Simulation summary

At the rVV10 level, 2H-VTe2 (P63/mmc) shows a V/N of 26.6 Å³/atom. Experimentally, VTe2 (C2/m) has a volume of 24.47 Å³/atom (diffraction).

At the r²SCAN level, tetragonal AgIn6Bi (P4/mmm) shows a V/N of 25.8 Å³/atom.

At the MACE-MPA-0 (machine-learned potential) level, orthorhombic Mg2Si (Pnma) shows a V/N of 19.6 Å³/atom. Measurements on Mg2Si (Fm-3m) find a volume of 21.22 Å³/atom (diffraction).

According to GGA-PBEsol, CsCr5Te8 (C2/m) (at 0.5 GPa) has a V/N of 25.9 Å³/atom.

According to GGA-PBEsol, trigonal Fe2Co9Pd (P3m1) (-2% axial strain in the [0001] direction) has a V/N of 10.8 Å³/atom.

At the mBEEF level, hexagonal RbCoO2 (P63/mmc) shows a V/N of 12.2 Å³/atom.

At the DFT-LDA level, tetragonal Fe3Pt2Pd5 (P4/mmm) (remark: doubtful) shows a V/N of 13.5 Å³/atom.

At the GGA-PBEsol level, Pb4CdS3Se2 (I4/mmm) shows a V/N of 25.9 Å³/atom.